With PET-OMAD-S (machine-learned potential), we obtain for Cu$_{2}$Hg$_{2}$Sc$_{2}$TeS$_{5}$ (P1, triclinic) a volume of 23.0 Å³/atom.

Calculations on CuHg$_{2}$GaS$_{4}$ (I$\bar{4}$2m, tetragonal) with PBEsol yield a shear modulus (Hill average) of 23.37 GPa, a Young's modulus (Hill average) of 63.23 GPa, an elastic constant C11 of 87.88 GPa, an elastic constant C12 of 60.14 GPa, an elastic constant C13 of 63.37 GPa and an elastic constant C33 of 96.00 GPa.

Calculations on SrCuSeF (P4/nmm, tetragonal) (+1% uniaxial strain along [110]) with HISS yield a volume of 18.4 Å³/atom. When unstrained SrCuSeF (P4/nmm) is measured, the volume is 18.25 Å³/atom (diffraction).

Calculations on fergusonite LuNbO$_{4}$ (C2/c, monoclinic) with r2SCAN yield a volume of 11.9 Å³/atom.

With PBEsol, we obtain for Sn$_{3}$ZnSeTe$_{3}$ (Amm2, orthorhombic) a formation energy of -0.29 eV/atom.

With HSE06, we obtain for Zr2InN (R-3m) a volume of 17.3 Å³/atom.

With PBEsol, we obtain for CGe$_{2}$Si$_{2}$ (Imm2, orthorhombic) (remark: without LO-TO splitting) a highest zone-center phonon of 582 cm-1.

Calculations on SrNiTeO$_{6}$ (P312, trigonal) with MACE-MPA-0 (machine-learned potential) yield a volume of 13.6 Å³/atom.

With r2SCAN, we obtain for TaNi$_{5}$ (F$\bar{4}$3m, cubic) a volume of 11.5 Å³/atom.

Calculations on Rb2AgCl7 (I4/mmm) with r2SCAN yield a density of 2.925 g/cm³, a mean distance to the nearest neighbour of 2.599 Å, a lattice constant a of 7.589 Å, a lattice constant c of 10.39 Å and a mean distance from Rb to its 12 nearest neighbours of 3.770 Å.

Calculations on MgCu$_{2}$SiS$_{4}$ (Pmn2$_{1}$, orthorhombic) (+0.5% biaxial strain in the (001) plane) with LDA yield a volume of 18.0 Å³/atom. Experiment gives unstrained MgCu2SiS4 (Pmn21) a volume of 18.83 Å³/atom (293 K, diffraction).

Calculations on VW (P21/m) with PET-OMAD-S (machine-learned potential) yield a volume of 14.4 Å³/atom.

Calculations on Na$_{2}$TlPS$_{4}$ (I$\bar{4}$2m, tetragonal) with PBEsol yield a bulk modulus of 27 GPa.

With MACE-MPA-0+D3(BJ) (machine-learned potential), we obtain for I$_{2}$Br (C2, monoclinic) a lowest optical phonon at the zone centre (negative if imaginary) of 21.19 cm⁻¹.

With r2SCAN, we obtain for TaRuBi (F$\bar{4}$3m, cubic) a density of 13.22 g/cm³, a mean distance to the nearest neighbour of 2.716 Å, a lattice constant a of 6.272 Å and a mean distance from the Bi site to its 4 nearest neighbours of 2.716 Å.

With vdW-DF-C09, we obtain for Ir$_{2}$Zn$_{3}$ (P$\bar{3}$m1, trigonal) (remark: doubtful) a density of states within about 0.2 eV of the Fermi level of 0.528 states/eV per atom.

Calculations on C54 TiGe$_{2}$ (+2% biaxial strain in the (100) plane) with PET-OMat-S (machine-learned potential) yield a lowest optical phonon at the zone centre (negative if imaginary) of 96.31 cm⁻¹.

With PBEsol, we obtain for CaRhSi$_{3}$ (I4mm, tetragonal) (remark: without LO-TO splitting) a highest zone-center phonon of 374 cm-1.

With N12, we obtain for W$_{4}$Nb$_{3}$Mo (Cm, monoclinic) a volume of 16.3 Å³/atom.

Calculations on Ta$_{6}$Te$_{3}$S (Amm2, orthorhombic) (-3% uniaxial strain along [010]) with MGGAC yield a density of states within about 0.2 eV of the Fermi level of 0.552 states/eV per atom.

With r2SCAN, we obtain for Ti$_{3}$In (P4/mmm, tetragonal) a density of 5.868 g/cm³, a mean distance to the nearest neighbour of 2.900 Å, a lattice constant a of 2.910 Å, a lattice constant c of 8.638 Å and a mean distance from the Ti site to its 14 nearest neighbours of 3.106 Å.

With HISS, we obtain for α-SnS (+3% biaxial strain in the (001) plane, other dimensions held) (remark: without LO-TO splitting) a highest zone-center phonon of 315 cm-1.

With rVV10, we obtain for 3R-TaSe$_{2}$ (remark: without LO-TO splitting) a highest zone-center phonon of 237 cm-1.

Calculations on CaC$_{4}$S$_{4}$ (I4$_{1}$/amd, tetragonal) with LDA (remark: doubtful) yield an electron effective mass of 0.92 m_e.